compound & space group & system & theory & remark & result & measured \\
\hline
tetragonal LiYO₂ & - & - & r2SCAN & - & formation energy from the elements -3.1 eV atom⁻¹ & - \\
AgRuS₃ & P3m1 & - & r2SCAN+rVV10 & the magnetic order is undecided & highest magnetic moment on any atom 0.20 Bohr magnetons; magnetization 0.00 T; magnitude of the spin polarization at the Fermi level 0.00 %; energy by which FM order is favored over the best competing order -1 meV per magnetic atom & - \\
CaCr₆Sn & I4/mmm & - & r2SCAN & - & magnetization M 0.1 Bohr magnetons per atom & - \\
Mn4Pt2Si & Pmmm & - & r2SCAN & - & formation energy from the elements -0.5 eV atom⁻¹ & - \\
tungsten oxytrichloride & P-42₁m & - & r2SCAN+U+rVV10 & - & bulk modulus 20 GPa & - \\
Y₅B₂ & P2₁/c & - & r2SCAN & - & ρ_calc 4.42 g/cc; energy relative to competing phases 23 meV per atom; cohesive energy per atom 4.96 eV atom⁻¹; DOS at E_F 0.71 per eV per atom & - \\
MoSbO₄ & I4₁md & - & HSE06 & - & atomic volume 12 Å³/atom & - \\
ZnMn₂SiS₅ & I4/mmm & - & r2SCAN+rVV10 & - & formation energy from the elements -0.7 eV atom⁻¹ & - \\
Mg₃TiN₃ & P6₃/mmc & - & r2SCAN & - & formation energy from the elements -1.0 eV atom⁻¹ & - \\
NaCa₆Ni₃O₁₂ & C2 & - & r2SCANh & the magnetic order is undecided & highest magnetic moment on any atom 0.93 Bohr magnetons; magnetization 0.05 T; energy by which FM order is favored over the best competing order 0.0 meV per magnetic atom & - \\
SmCoSi₂ & Cmcm & (101) slab, no spin & r2SCAN & - & E_surf 1.6 J/m2 & - \\
InAlSnO₅ & P2₁/c & - & r2SCAN+rVV10 & - & formation energy from the elements -2.3 eV atom⁻¹ & - \\
Ho4TcGe & P21/m & no spin & r2SCAN & - & formation energy from the elements -0.4 eV atom⁻¹ & - \\
iron telluride & P2/c & - & r2SCAN & - & ρ_calc 5.64 g/cc; cohesive energy per atom 3.57 eV atom⁻¹; DOS at E_F 0.112 per eV per atom & FeTe (P4/nmm): cohesive energy 650 kJ/mol, or 3.37 eV per atom (heats of formation); FeTe (tetragonal, P4/nmm): density 6.8 g/cm³ (298 K) \\
Mg₂NF & R-3m & - & r2SCAN & - & magnetization M 0.0 Bohr magnetons per atom & - \\
fluorite zirconia & - & - & r2SCAN & - & atomic volume 11 Å³/atom & volume 11.34 Å³/atom (diffraction) \\